Crystal & Space group & Case & Method & Remark & Result & observed \\
\hline
orthorhombic CaNiIn₄ & Cmcm, orthorhombic & - & PBEsol & - & density 7.07 g/cm3; decomposition energy (negative if stable) -3 meV atom⁻¹; density of states at the Fermi level 0.35 per eV per atom & - \\
cubic beryllium oxide & F-43m, cubic & - & r2SCAN & - & cell volume per atom 6.8 Å3/atom & BeO (P63mc): volume 6.90 Å³/atom (diffraction) \\
Sc4SbTe3 & I4/mmm & (100) surface & r2SCAN+rVV10 & - & surface formation energy 0.61 J m⁻² & - \\
NdNiPt2Si & P4mm & (212) surface, no spin & r2SCAN & - & surface formation energy 1.58 J m⁻² & - \\
monoclinic Ag₄Ga & P2₁/m, monoclinic & - & r2SCAN & - & net spin moment 0.00 μB per atom & - \\
rhombohedral CdGaSbTe & R3m, rhombohedral & gap: HSE06, wavelength: 589, thickness: 500 & r2SCAN with independent particles and HSE06's gap & - & polarization anisotropy of the absorption onset 0.26 eV; α at λ = 589 nm 10.98 per μm; theoretical maximum solar cell efficiency for a film 500 nm thick 17.4 %; ε∞ (IPA) 11.26 & - \\
tetragonal potassium orthovanadate & I-42m, tetragonal & - & DD-r2SCANH & - & calculated energy gap 7.44 eV & - \\
Y2ZrO5 & Pnma & - & Boltzmann equation in r2SCAN & - & r2SCAN BTE coherent share of κ_lat at room temperature 10.01 %; κL,max/κL,min (r2SCAN, 300 K) 1.31; minimum over directions of the r2SCAN lattice thermal conductivity (LTC) at room temperature 5.85 W/m-K; mean phonon Γ/ω (r2SCAN, 300 K) 1.9 %; directionally averaged lattice thermal conductivity κL at room temperature from the r2SCAN phonon BTE 6.76 W/m-K & - \\
LaPr3PdCu3 & Pmm2 & - & r2SCAN & 4f moments left out & net spin moment 0.00 μB per atom & - \\
monoclinic Cu₂CdGeSe₃S & Cm, monoclinic & temperature: 300, mass of: Cd, mass: 65.4 & Boltzmann equation in r2SCAN, with Cd's mass set to 65.4 & - & r2SCAN Boltzmann-transport lattice thermal conductivity κ_lat at room temperature, averaged over x, y and z, with the mass of one element artificially changed 4.01 W/m-K; lattice thermal conductivity along the most conductive direction at room temperature (BTE, r2SCAN, atomic mass of one element changed) 4.37 W/m-K; lowest directional κL at room temperature (r2SCAN, phonon BTE, mass of one element altered) 3.61 W/m-K; ratio of maximum to minimum directional lattice thermal conductivity at room temperature from the Boltzmann transport equation with r2SCAN and an altered atomic mass for one element 1.21; mean phonon thermal conductivity of the isotopically pure crystal at room temperature from the Boltzmann transport equation in r2SCAN, with the mass of one element altered 4.03 W/m-K; mean relative phonon linewidth at room temperature (BTE, r2SCAN, one element's mass changed) 3.38 % & - \\
monoclinic HgGa₂Se₃ & C2/m, monoclinic & temperature: 300, grain: 20 & HSE06+D3 & - & κL along c at room temperature (HSE06, phonon BTE) 1.50 W/m-K & - \\
orthorhombic Na₂MnCo₂ & Immm, orthorhombic & - & r2SCAN & - & cell volume per atom 19.8 Å3/atom & - \\
monoclinic bismuth titanium niobate & P2₁, monoclinic & - & r2SCAN+rVV10 & - & net spin moment 0.00 μB per atom & - \\
tetragonal CeNi₄Zn₈ & I4/mmm, tetragonal & - & r2SCAN & - & cell volume per atom 14.0 Å3/atom & - \\
hexagonal CaCdPb & P-62m, hexagonal & - & r2SCAN & - & net spin moment 0.00 μB per atom & - \\
rhombohedral bismuth magnesium titanate & R3, rhombohedral & - & r2SCANh & - & net spin moment 0.00 μB per atom & - \\
tetragonal SrMnAsF & P4/nmm, tetragonal & - & r2SCAN & - & calculated energy gap 1.09 eV & - \\
cotunnite hafnium oxide & - & - & a fit to the RPA's screening (on r2SCAN's bands) & - & screening wavenumber 1.58 Å⁻¹ & - \\
tetragonal Tl₂CdSiTe₄ & I-42m, tetragonal & - & a photodiode's simulation (drift-diffusion, with HSE06's gap and carriers and r2SCAN+rVV10's spectrum) & - & photodiode f_3dB 5.53 GHz; bandwidth-efficiency product 1.23 GHz; saturation photocurrent density 4159.1 A/cm²; quantum efficiency under 940 nm illumination 22 % & - \\
monoclinic VSbO₅(100) surface & C2/c, monoclinic & - & r2SCAN+rVV10 & - & surface formation energy 0.88 J m⁻² & - \\
trigonal barium antimonate(11-22) surface & P-31m, trigonal & - & r2SCAN & - & surface formation energy 0.95 J m⁻² & - \\
orthorhombic K₂PtAs₂ & Cmcm, orthorhombic & - & HSE06 & - & calculated energy gap 1.12 eV & - \\
monoclinic LiSrCu & C2/m, monoclinic & - & r2SCAN & - & E_f -0.01 eV/atom & - \\
hexagonal BaTiSi₃O₉ & P-6c2, hexagonal & - & Boltzmann equation in r2SCAN & - & r2SCAN BTE coherent share of κ_lat at room temperature 17.00 %; κph anisotropy ratio (max/min, 300 K, r2SCAN-BTE) 1.77; smallest eigenvalue of the κL tensor at room temperature (r2SCAN-BTE) 2.50 W/m-K; mean phonon Γ/ω (r2SCAN, 300 K) 2.0 %; directionally averaged lattice thermal conductivity κL at room temperature from the r2SCAN phonon BTE 3.14 W/m-K & - \\